1. ordered NaBr0.75Cl0.25 (space group P4/mmm), Xe_i⁰, under +1% of biaxial strain in the (001) plane, 32-atom cell, from the pure elements: PBEsol+D3(BJ) (remark: doubtful: it includes the strain energy of another functional's geometry) E_form 2.08 eV
2. W3S4Se2 (space group Cm): PBE+D3(BJ) average volume per atom 18.2 Å^3/atom
3. SiO2 (silicon(IV) oxide) (space group C2), Ga_Si (site 1 of 3), 1 in 8: HSE06 theoretical largest energy gap near the Fermi level 5.998 eV, theoretical electronic gap between occupied and empty levels 0.686 eV, net spin magnetization integrated over the cell 1 μB, largest atomic spin magnetic moment 0.332 μB; vs expt.: undoped SiO2 (phase not stated): band gap 8.8 eV (approximate value)
4. InBNAs (space group P3m1): PBEsol average volume per atom 14.8 Å^3/atom
5. ordered Ge0.0625Si0.9375 (space group Cm), V_Si⁰ (site 3 of 15), 48-atom cell: PW91 theoretical electronic gap between occupied and empty levels 0.000 eV
6. ordered Mg0.25Cd0.25Zn0.5S (space group Cm): PBEsol density ρ 3.852 g/cm³, avg. NN distance rNN 2.362 Å, a 14.42 Å, b-axis lattice constant 3.911 Å, lattice constant c 6.816 Å, β (conventional cell) 117.4 °
7. ordered Sc0.6In0.4N (space group C2/m): PBEsol average bond length from In to its 6 closest atoms 2.313 Å
8. ordered BiSbSe0.5Te2.5 (space group Cm): PBE+D3(BJ) a 20.07 Å, b-axis lattice constant 4.286 Å, lattice constant c 7.417 Å, density ρ 7.229 g/cm³, avg. NN distance rNN 3.036 Å, β (conventional cell) 97.07 °
9. HfSTe, neutral S vacancy in a sheet, 36-atom cell: RPBE (remark: doubtful) vacuum work function 4.59 eV
10. tetragonal sodium metaniobate (space group P4/mbm): PBEsol average volume per atom 11.9 Å^3/atom; vs expt.: NaNbO3 (Pbcm): volume 11.92 Å³/atom (diffraction)
11. MnP-type palladium monosilicide (space group Pnma): SevenNet-0 (machine-learned potential) (remark: doubtful: it relaxed to a cell whose proportions differ from the given one's by over 8%) enthalpy of formation -0.55 eV/atom; vs expt.: formation enthalpy -57.8 kJ/mol
12. SrSi, (100) film, about 9 Å thick: LDA vacuum work function 3.36 eV
13. ordered Mg0.5Zn0.5In2S4 (space group F-43m): PBE enthalpy of formation -0.72 eV/atom
14. B2 TiZn(1 1 0) surface (space group Pm-3m), 6.6 Å film: PBE vacuum work function 3.88 eV
15. wurtzite aluminum monophosphide(10-10) surface, 10.0 Å film: r²SCAN+rVV10 electron affinity (EA) 3.79 eV
16. cubic sodium tetrathioantimonate(0 0 1) surface, 17.8 Å film: PBEsol theoretical energy gap 1.93 eV
17. Hf2ZrS4Se2 (space group C2/m), isolated sheet, 1 layer: rev-vdW-DF2 valence band maximum below the vacuum level 6.12 eV
18. La3Y3Nb2O14 (space group Pm): PBEsol average volume per atom 13.7 Å^3/atom
19. ordered Sn0.5Ge0.5O2(1 0 0) surface (space group Pmn2_1), 9.3 Å film: LDA valence band maximum below the vacuum level 6.89 eV
20. zinc-blende Sn0.5Ge0.5, Al_Sn, 1 in 16: PBEsol (remark: doubtful) density of states within about 0.4 eV of the Fermi energy 0.120 states/eV per atom
21. ordered Hf0.5Zr0.5O2(0 1 0) surface (space group Pc), 5.2 Å film: MACE-MPA-0 (machine-learned potential) surface energy σ 0.85 J m⁻²
22. monoclinic hafnium(IV) oxide(0 1 0) surface (space group P2_1/c), 5.2 Å film: RPBE valence band maximum below the vacuum level 3.76 eV
23. PtS2 (platinum disulphide) (space group P-3m1), isolated sheet, 2 layers: HSEsol theoretical energy gap 1.44 eV; vs expt.: PtS2 (P-3m1): optical gap 1.6 eV (nanostructure, 1 layer)
24. PtPdSi (space group I-4m2), neutral Pt-on-Si antisite, under +3% of biaxial strain in the (001) plane, 24-atom cell, from the pure elements: PBE (remark: doubtful: it includes the strain energy of another functional's geometry) E_form 3.22 eV
25. MnP-type platinum monosilicide(1 0 0) surface, 14.0 Å film: PBE (remark: doubtful: it includes the strain energy of another functional's geometry) surface energy σ 1.41 J m⁻²
26. ordered Al0.5In0.5GaZnO4 (space group Pm): PBEsol density ρ 5.841 g/cm³, avg. NN distance rNN 1.940 Å, a 5.602 Å, b-axis lattice constant 3.209 Å, lattice constant c 8.733 Å, β (conventional cell) 102.0 °
27. YLuV2O8 (space group I-4): PBE average ε∞ 5.062, polarization-averaged long-wavelength refractive index 2.250, linear birefringence (e-ray index minus o-ray index) -0.116
28. Ni (nickel), (0 0 1) surface plane, 6.9 Å film: PW91 (remark: doubtful: it includes the strain energy of another functional's geometry) surface energy σ 2.21 J m⁻²; vs expt.: Ni (Fm-3m): mean surface energy 1.73 J/m²
29. NaC (disodium acetylide) (space group I4_1/acd), (1 1 0) surface plane, 4.7 Å film: PBE0@PBE electron affinity (EA) 0.47 eV
30. beta-trigermanium tetranitride(0001) surface (space group P6_3/m), 4.6 Å film: LDA surface energy σ 2.52 J m⁻²
31. Ag (metallic silver), N_i⁰, 27-atom cell, from the pure elements: MACE-MPA-0 (machine-learned potential) E_form 3.25 eV
32. GeSi5(0 1 0) surface (space group Imm2), 11.7 Å film, hydrogen-capped: HSE06 theoretical energy gap 1.62 eV